Task: estimate the rVV10 result for LuSbO3 (space group R3m).
Answer: formation enthalpy -2.56 eV atom⁻¹

Task: estimate the PET-MAD-S 1.6+D3(BJ) (machine-learned potential) result for AgCuGa2Se4 (space group I-42m).
Answer: elastic tensor component C44 28.82 GPa, VRH Poisson's ratio 0.348, longitudinal acoustic velocity (polycrystalline average) 4.012 km/s, S-wave velocity of the polycrystalline material 1.939 km/s and Debye temperature derived from elastic moduli 228.4 K

Task: estimate the DFT-r2SCAN result for GaAl5As6 (space group P3m1) (remark: without LO-TO splitting).
Answer: highest-frequency Γ mode without LO–TO splitting 392 1/cm

Q: What does rev-vdW-DF2 give for In4AlSb3As2 (space group Imm2) (remark: doubtful: it includes the strain energy of another functional's geometry)?
A: The formation enthalpy is -0.12 eV atom⁻¹.

Q: What does LAK give for L12 Mn3Ge (space group Pm-3m) (-2% biaxial strain in the (001) plane)?
A: The density of states within about 0.2 eV of the Fermi energy is 0.939 states/eV per atom, the average electron speed at the Fermi level is 3.836 10⁵ m/s, the spin polarization near the Fermi level is -60.45 % and the largest on-site spin moment is 3.877 μB.
In experiments on unstrained Mn3Ge (Pm-3m), the ordered moment is 0.87 μB (powder, for Mn, saturation magnetisation per Mn).

Task: estimate the r2SCAN+D3(BJ) result for Sr3Sc4O9 (space group R3) (remark: doubtful: it includes the strain energy of another functional's geometry).
Answer: formation enthalpy -3.59 eV atom⁻¹

Task: estimate the PET-MAD-S 1.6 (machine-learned potential) result for CdZn4SeTe4 (space group R3m) (-2.4% biaxial strain in the (10-10) plane).
Answer: E_strained − E_unstrained 9.156 meV/atom and mean biaxial stress (tension positive) -2.158 GPa

Q: What does MEAM (force field) give for V4Ni (space group C2/m) (biaxial ε_∥ = -1.5%, (001) plane)?
A: The E_strained − E_unstrained is 5.705 meV/atom and the mean biaxial stress (tension positive) is -4.693 GPa.

Task: estimate the SevenNet-0 (machine-learned potential) result for Ge4S2SeTe (space group P4mm).
Answer: lowest Γ-point phonon frequency excluding acoustic modes (imaginary reported as negative) -159.5 1/cm

Q: What does DFT-PBEsol give for MgGa2S2Te2 (space group C2)?
A: The static dielectric constant κ is 10.8.

Task: estimate the DFT-PBEsol result for AcCuOTe (space group P4/nmm) (biaxial ε_∥ = +1%, (001) plane) (remark: without LO-TO splitting).
Answer: highest-frequency Γ mode without LO–TO splitting 389 1/cm

Task: estimate the rVV10 result for ZrPt3S3Se5 (space group Pm).
Answer: isotropic shear modulus μ (Hill approximation) 22.20 GPa, E_Hill 56.60 GPa and VRH Poisson's ratio 0.275

Q: What does MACE-MPA-0 (machine-learned potential) give for LaPdAl (space group P-6m2) (remark: without LO-TO splitting)?
A: The highest-frequency Γ mode without LO–TO splitting is 236 1/cm.

Task: estimate the PET-MAD-S 1.6+D3(BJ) (machine-learned potential) result for FrGaO2 (space group I-42d) (on the lattice of FrInO2) (remark: doubtful; without LO-TO splitting).
Answer: highest-frequency Γ mode without LO–TO splitting 696 1/cm

Q: What does DFT-r2SCAN give for KTlS (space group P3m1) (remark: without LO-TO splitting)?
A: The highest-frequency Γ mode without LO–TO splitting is 217 1/cm.

Q: What does DFT-PBEsol give for Ba2Ge (space group Fm-3m)?
A: The formation enthalpy is -0.48 eV atom⁻¹.

Q: What does TPSSh give for Ga2AlPSb2 (space group P3m1)?
A: The calculated band gap E_g is 0.81 eV.

Q: What does DFT-PBEsol give for Ti6Co4CuAg (space group I4/mmm)?
A: The formation enthalpy is -0.26 eV atom⁻¹.

Q: What does r2SCAN+rVV10 give for Ba2NiPdO6 (space group P-3m1) (remark: doubtful: the cell and its end members may not have kept one structure)?
A: The enthalpy of mixing ΔH_mix from the P63/mmc end members BaNiO3 and BaPdO3 is 3.478 meV/atom.

Q: What does DFT-PBEsol give for Ti2TaAu (space group Ama2) (using the Ti2VAu cell parameters)?
A: The ρ(300 K) is 30.3 μΩ cm.

Task: estimate the vdW-DF-C09 result for Mg5S2Se2Te (space group R3m).
Answer: calculated band gap E_g 1.44 eV

Task: estimate the DFT-PBEsol result for K2SCl6 (space group Fm-3m).
Answer: m_e* 0.47 m0

Task: estimate the DFT-r2SCAN result for NdInOSe2 (space group P4/nmm).
Answer: magnetic moment per atom 0.60 μB/atom

Task: estimate the DFT-HSE06 result for B19 MoIr (biaxial ε_∥ = -2%, (001) plane).
Answer: density of states within about 0.2 eV of the Fermi energy 0.556 states/eV per atom, average electron speed at the Fermi level 6.496 10⁵ m/s, E_strained − E_unstrained 28.71 meV/atom and mean biaxial stress (tension positive) -16.20 GPa

Task: estimate the r2SCAN0 result for IrPS (space group P213).
Answer: calculated band gap E_g 3.56 eV

Q: What does GW (G0W0 from r2SCAN) give for Mg2SeTe (space group I-42d) (-0.75% biaxial strain in the (100) plane)?
A: The calculated band gap E_g is 3.97 eV.

Q: What does DFT-HSE06 give for RhNi7 (space group Fm-3m)?
A: The density of states within about 0.2 eV of the Fermi energy is 0.369 states/eV per atom, the spin polarization near the Fermi level is -43.67 % and the largest on-site spin moment is 1.144 μB.

Q: What does DFT-r2SCAN give for Ti3NbPd2 (space group P4/mmm)?
A: The formation enthalpy is -0.37 eV atom⁻¹.

Q: What does MACE-MPA-0 (machine-learned potential) give for SrMgAgZn (space group R3m)?
A: The compression modulus is 28 GPa.

Task: estimate the r2SCAN+rVV10 result for Ni3IrCo4 (space group C222).
Answer: atomic volume 11.1 Å3/atom

Task: estimate the DFT-PBEsol result for MoTi3CN (space group Amm2).
Answer: atomic volume 12.3 Å3/atom

Q: What does r2SCAN+SOC give for Zr2Au (space group C2/m)?
A: The density of states within about 0.4 eV of the Fermi energy is 0.611 states/eV per atom.